Compound	Symmetry	System	Functional	Remark	Result	expt.
ZnIn2Se4 (zinc indium selenide)	I-4	-	PBEsol	without LO-TO splitting	highest optical phonon frequency at Γ 216 cm-1	-
HfTa2W4N7	C2/m	cell parameters taken from HfTa2Nb4N7	PBE	-	DOS near EF (about ±0.4 eV) 0.306 states/eV per atom	-
TaNbC2	R-3m	-1% biaxial strain parallel to (0001)	PET-OMat-S (machine-learned potential)	-	strain energy 3.673 meV per atom; mean in-plane stress (negative in compression) -5.280 GPa	-
NaMgAs	P4/nmm	-1.5% uniaxial strain along [001]	PBE	without LO-TO splitting	highest optical phonon frequency at Γ 304 cm-1	-
SnO2	C2	-1% biaxial strain in the (001) plane	PBEsol	doubtful	direction-averaged hole mass mh (harmonic mean) 6.223 m_e	-
CdZn4S5	R3m	-	SevenNet-l3i5+D3(BJ) (machine-learned potential)	-	formation energy -0.82 eV/atom	-
BaSnS2	R-3m	-	r2SCAN	-	effective mass of electrons 0.30 m_e	-
GeZr2TiO8	I-4	cell parameters taken from HfZr2TiO8	WC	-	effective mass of electrons 2.38 m_e	-
HfVO4	I41md	-	PBEsol	-	DOS near EF (about ±0.4 eV) 0.357 states/eV per atom; spin polarization near the Fermi level 93.80 %; maximum site-projected spin moment 0.990 μ_B	-
InGaAlN3	P3m1	-	PET-OMat-S (machine-learned potential)	without LO-TO splitting	highest optical phonon frequency at Γ 749 cm-1	-
PbSi3C3Sn	P3m1	(0001) plane strained biaxially by +1.6%, remaining dimensions unchanged	optB88-vdW	doubtful: the k-mesh, or the interpolation on it, may be too coarse	DOS near EF (about ±0.2 eV) 0.218 states/eV per atom	-
Sn4SSe7	C2	-	SevenNet-l3i5 (machine-learned potential)	-	G_VRH 5.44 GPa; Hill Young's modulus EH 14.22 GPa; Voigt-Reuss-Hill Poisson ratio ν_VRH 0.307; vL (polycrystal) 2.129 km/s; transverse elastic wave velocity in the polycrystal 1.123 km/s; θD^el 115.3 K	-
fluorite cadmium(II) fluoride	Fm-3m	P = 4.5 GPa	HSE06@PBE	-	theoretical band-gap energy 5.22 eV	CdF2 (Fm-3m) at ambient pressure: band gap = 8.0 eV (approximate)
Zr2SC MAX phase	P63/mmc	-	PBEsol	-	theoretical band-gap energy 0.00 eV	band gap = 0 eV (211 MAX phase, hexagonal, metallic, no gap)
VN (vanadium mononitride)	Fm-3m	-	PBEsol	without LO-TO splitting	highest optical phonon frequency at Γ 394 cm-1	-
Mo3ScN	Pm-3m	at 1.5 GPa	PBEsol	-	lattice parameter a 4.142 Å; theoretical density 8.104 g cm⁻³; mean nearest-neighbour distance 2.243 Å; mean bond length between the Mo site and its 2 nearest neighbours 2.071 Å	-
Li2Cd5	P4/mbm	-	AM05	-	volume 19.1 Å³ per atom	-
HfSiO4 (hafnium orthosilicate)	I41md	-	PBEsol	-	formation energy -3.06 eV/atom	HfSiO4 (I41/amd): formation enthalpy = -2050 kJ/mol (powder, 298 K, drop solution calorimetry)
Cd2Zr2P3Cl3	C2/m	-	PBE+D3(BJ)	doubtful	direction-averaged hole mass mh (harmonic mean) 1.090 m_e	-
TiReSSe3	P3m1	cell parameters taken from NbReSSe3	LDA	-	DOS near EF (about ±0.2 eV) 0.685 states/eV per atom; maximum site-projected spin moment 0.000 μ_B	-
Ag2MnSiO4	P-3m1	+1.5% biaxial strain parallel to (0001)	PBE+D3(BJ)	-	lattice parameter a 2.804 Å; unit cell dimension c 15.40 Å; theoretical density 5.745 g cm⁻³; mean nearest-neighbour distance 2.056 Å; shortest Si nearest-neighbour distance 1.844 Å; longest Si–X distance (X = first-shell neighbor) 1.844 Å	-
hexagonal close-packed magnesium metal	-	-1.5% biaxial strain parallel to (10-10)	PBEsol	-	unit cell dimension c 5.015 Å; theoretical density 1.843 g cm⁻³; mean nearest-neighbour distance 3.104 Å; shortest Mg nearest-neighbour distance 3.104 Å; longest Mg–X distance (X = first-shell neighbor) 3.194 Å; out-of-plane strain ε⊥ for the (10-10) orientation 0.820 %	unstrained Mg (P63/mmc): density = 1.74 g/cm³ (cast); unstrained Mg (hcp, P63/mmc): a = 3.2, c = 5.2 Å (298 K)
Sc2InGaO6	R3	(0001) plane strained biaxially by +1.5%, remaining dimensions unchanged	r2SCAN+rVV10	-	effective mass of electrons 0.42 m_e	-
RuCoNiSi6	P3m1	-	PBE	-	formation energy -0.38 eV/atom	-
SrPbSn2O6	P4/mmm	-	MACE-MPA-0 (machine-learned potential)	without LO-TO splitting	highest optical phonon frequency at Γ 705 cm-1	-
quartz-type boron phosphate	P3121	+2% biaxial strain parallel to (0001)	MACE-MPA-0 (machine-learned potential)	-	strain energy 3.906 meV per atom; mean in-plane stress (negative in compression) 2.987 GPa	-
PtAl	P-6m2	-	r2SCAN	-	volume 15.0 Å³ per atom	-
Lu2BiAlO6	I4/m	-	TPSS	doubtful: it includes the strain energy of another functional's geometry	formation energy -2.49 eV/atom	-
MnBr2 (manganese dibromide)	-	two-dimensional (2D) nanosheet	PBE	-	ionization potential (IP) 6.04 eV	-
Ga2Al3P2As3	R3m	-	PBE	-	theoretical direct band gap 1.022 eV	-
Ni	Fm-3m	-	r2SCAN	-	θD^el 515.1 K	Debye temperature = 375 K (coarse-grained)
ScInGa2O6	R3	-	HSE06	-	theoretical direct band gap 4.228 eV	-